| Compound | Symmetry | Functional | Result | expt. |
|---|---|---|---|---|
| chalcopyrite As2GeZn | I-42d, No. 122 | revPBE+D3 | length of lattice vector a 5.640 Å; unit-cell edge length c 11.136 Å | a = 5.672, c = 11.153 Å (chalcopyrite, 298 K) |
| Br2Zn | I4_1/acd, No. 142 | SCAN | length of lattice vector a 11.628 Å; unit-cell edge length c 21.556 Å | a = 11.434, c = 21.8 Å |
| K6P5S20Yb3 | C2/c, No. 15 | PBE | length of lattice vector a 27.718 Å; cell length b 12.871 Å; unit-cell edge length c 25.780 Å; ∠(a, c) 118.22 ° | - |
| Bi2O2Se | I4/mmm, No. 139 | SCAN | length of lattice vector a 3.889 Å; unit-cell edge length c 12.280 Å | a = 3.891, c = 12.213 Å (diffraction) |
| rock-salt YSb | Fm-3m | BEEF-vdW | length of lattice vector a 6.232 Å | a = 6.165 Å (diffraction) |
| Ba2GaSe4 | P2_1/c, No. 14 | HSEsol | length of lattice vector a 13.133 Å; cell length b 6.394 Å; unit-cell edge length c 20.549 Å; ∠(a, c) 104.28 ° | a = 13.239, b = 6.431, c = 20.643 Å (single crystal, single-crystal X-ray diffraction, on the paper's own axes) |
| AuCdCsS2 | Cmme, No. 67 | r²SCAN0 | length of lattice vector a 6.670 Å; cell length b 14.114 Å; unit-cell edge length c 6.101 Å | a = 6.583, b = 14.055, c = 6.037 Å (diffraction, on the paper's own axes) |
| Ruddlesden-Popper O4Sr2Ti | I4/mmm, No. 139 | BEEF-vdW | length of lattice vector a 3.931 Å; unit-cell edge length c 12.723 Å | a = 3.88, c = 12.6 Å (K2NiF4 type, X-ray diffraction) |
| Cl3In | C2/m, No. 12 | vdW-DF-cx | length of lattice vector a 6.435 Å; cell length b 11.136 Å; unit-cell edge length c 6.421 Å; ∠(a, c) 109.06 ° | a = 6.415, b = 11.09, c = 6.292 Å (229.99 K, X-ray diffraction, on the paper's own axes) |
| CaO5Te2 | P2_1/c, No. 14 | LDA | length of lattice vector a 9.199 Å; cell length b 5.546 Å; unit-cell edge length c 10.874 Å; ∠(a, c) 115.14 ° | - |
| Ba3Cr2O8 | R-3m | LDA | length of lattice vector a 5.600 Å; unit-cell edge length c 21.019 Å | a = 5.742, c = 21.387 Å (rhombohedral R-3m, hexagonal axes, 300 K, hexagonal setting, powder neutron diffraction) |
| Ba3MgTa2O9 | P-3m1 | r²SCAN+rVV10 | length of lattice vector a 5.760 Å; unit-cell edge length c 7.079 Å | a = 5.782, c = 7.067 Å (trigonal) |
| CdP4 | P2_1/c, No. 14 | PBE+D3 | length of lattice vector a 5.228 Å; cell length b 5.112 Å; unit-cell edge length c 7.601 Å; ∠(a, c) 99.37 ° | a = 5.27, b = 5.19, c = 7.66 Å (X-ray diffraction, on the paper's own axes) |
| CaF2 | Fm-3m | PBEsol | length of lattice vector a 5.420 Å | a = 5.463 Å (fluorite type) |
| sinoite (N2OSi2) | - | r2SCAN | length of lattice vector a 8.882 Å; cell length b 5.499 Å; unit-cell edge length c 4.854 Å | a = 8.872, b = 5.492, c = 4.849 Å (diffraction, on the paper's own axes) |
| ThCr2Si2-type As2BaPd2 | - | HSE06+D3 | length of lattice vector a 4.410 Å; unit-cell edge length c 10.126 Å | a = 4.489, c = 10.322 Å (ThCr2Si2-type tetragonal, single crystal, 300 K, powder X-ray diffraction) |
| orthorhombic PdTi martensite | - | OFR2 | length of lattice vector a 4.547 Å; cell length b 2.761 Å; unit-cell edge length c 4.841 Å | a = 4.56 Å (powder, X-ray diffraction, on the paper's own axes) |
| tolbachite (Cl2Cu) | - | r²SCAN+rVV10 | length of lattice vector a 6.756 Å; cell length b 3.289 Å; unit-cell edge length c 6.544 Å; ∠(a, c) 118.97 ° | a = 6.897, b = 3.296, c = 6.816 Å (monoclinic layered, 293 K, x-ray powder diffraction, on the paper's own axes) |
| PbCuAsS3 | Pmn21 | HSE06+D3 | length of lattice vector a 7.582 Å; cell length b 7.939 Å; unit-cell edge length c 8.538 Å | a = 7.634, b = 8.076, c = 8.737 Å (diffraction, on the paper's own axes) |
| Ba2InSbSe5 | Cmc21 | vdW-DF3-opt2 | length of lattice vector a 4.313 Å; cell length b 18.992 Å; unit-cell edge length c 13.084 Å | a = 4.305, b = 18.968, c = 13.034 Å (153 K, diffraction, on the paper's own axes) |
| AsClHg3S4 | P6_3mc, No. 186 | HSE06 | length of lattice vector a 7.490 Å; unit-cell edge length c 9.810 Å | a = 7.451, c = 9.003 Å (hexagonal) |
| S3SnTl2 | C2/m, No. 12 | PBE0 | length of lattice vector a 24.077 Å; cell length b 3.863 Å; unit-cell edge length c 7.504 Å; ∠(a, c) 90.21 ° | - |
| chalcopyrite InLiTe2 | - | SCAN | length of lattice vector a 6.477 Å; unit-cell edge length c 12.656 Å | a = 6.419, c = 12.486 Å (tetragonal) |
| hcp Gd | P6_3/mmc, No. 194 | BLYP | length of lattice vector a 3.676 Å; unit-cell edge length c 5.844 Å | a = 3.636, c = 5.783 Å (α, hcp) |